First-principles data

K2HOCl (P21/m), (100) surface, 12.1 Å film / HISS (remark: doubtful: it includes the strain energy of another functional's geometry) / surface energy: 0.21 J m⁻²
Sn$_{2}$Lu (Cmcm) / BEEF-vdW / calculated VBM–CBM gap: 0.00 eV
Ru2CuAl6 (C2/m), (100) surface, 16.7 Å film / r2SCAN / work function Φ: 3.99 eV
PtHf$_{4}$S$_{10}$ (C2/m), sheet, 1L nanosheet / rVV10 / calculated direct band gap: 1.344 eV
Cu$_{2}$Sb$_{2}$S$_{5}$, sheet / HSE06 / work function Φ: 6.31 eV
(0001)-oriented Ni$_{3}$Co$_{4}$ surface (P6$_{3}$/m), film thickness 4.0 Å / r2SCAN / net spin moment: 1.39 μB per atom
Cu$_{2}$Ag$_{3}$Co (P3m1) / HSE06 / calculated VBM–CBM gap: 0.00 eV
(11$\bar{2}$0)-oriented PbAgLa surface (P6$_{3}$mc), film thickness 7.3 Å / r2SCAN / ⟨d$_{NN}$⟩: 3.015 angstrom / extent of the slab's atomic coordinates along the surface normal: 5.401 angstrom / smallest interatomic separation: 2.906 angstrom
Pb$_{2}$AlHf$_{5}$, (101) film, thickness ≈ 7 Å, Ge substituted for the outermost Pb / HSE06 / calculated VBM–CBM gap: 0.00 eV
(010)-oriented Zn$_{3}$Ir$_{3}$Mg$_{2}$ surface (Amm2), film thickness 11.8 Å / PBEsol / surface energy: 1.64 J m⁻²
HfZr2S3Se3 (R3), sheet, 3 layers / rVV10 / effective mass of electrons: 0.47 m_0
(001)-oriented Ti$_{2}$NiO$_{5}$ surface (Cmcm), film thickness 9.8 Å / HISS / net spin moment: 0.25 μB per atom
(110)-oriented scrutinyite-type tin dioxide surface, film thickness 11.0 Å / HSE06 / calculated direct band gap: 2.903 eV [measured: SnO2 (Pbcn): band gap = 3.74 eV (film, optical transmission)]
C16 CuAl$_{2}$, niobium replacing copper, x_Nb = 25% / LDA / N(E) within ~0.4 eV of E$_{F}$: 0.430 states/eV per atom
(10$\bar{1}$0)-oriented Zn$_{3}$ZrY$_{2}$ surface (P$\bar{3}$m1), film thickness 4.2 Å / r2SCAN+SOC (remark: doubtful: it includes the strain energy of another functional's geometry) / surface energy: 1.32 J m⁻²
Ag$_{5}$PdBa$_{6}$ (C2/m), neutral palladium antisite on the silver site (next to 8 Ba), pure-element reservoirs, 36-atom supercell / HSE06 (remark: doubtful: it includes the strain energy of another functional's geometry) / formation energy: -0.94 eV
(110)-oriented ZnLi$_{2}$Si surface (F$\bar{4}$3m), film thickness 8.5 Å / optPBE-vdW (remark: doubtful: it includes the strain energy of another functional's geometry) / surface energy: 0.74 J m⁻²
(11$\bar{2}$0)-oriented NiCo surface (P$\bar{6}$m2), film thickness 4.9 Å / LDA (remark: doubtful: it includes the strain energy of another functional's geometry) / surface energy: 3.10 J m⁻²
AlSiP3 (Pnma), (001) surface, 12.1 Å film / WC / ionization potential: 5.01 eV
WPt2 (Immm), Fe substituting for Pt, 1 in 18 / PBEsol / N(E) within ~0.4 eV of E$_{F}$: 0.568 states/eV per atom / DOS spin polarization near E$_{F}$: -8.85 % / cell spin magnetic moment: 1.418 μB / largest single-site spin moment (m$_{max}$): 1.761 μB
Rh$_{4}$BaSi$_{4}$ (I4/m) / HSE06 / N(E) within ~0.4 eV of E$_{F}$: 0.275 states/eV per atom
MnCa$_{5}$Se$_{6}$ (C2/m), arsenic replacing selenium (site 2 of 2), substitution level 1/18 / PBEsol / cell spin magnetic moment: 14 μB / largest single-site spin moment (m$_{max}$): 4.450 μB
(10$\bar{1}$1)-oriented PtRh surface (R$\bar{3}$m), film thickness 4.7 Å / r2SCAN / work function Φ: 5.45 eV
Pt$_{3}$ZrSe$_{5}$Te$_{3}$ (P3m1), sulfur replacing selenium (site 5 of 5), substitution level 1/15 / MACE-MPA-0 (machine-learned potential) (remark: doubtful: it includes the strain energy of another functional's geometry) / energy of substitution: -0.24 eV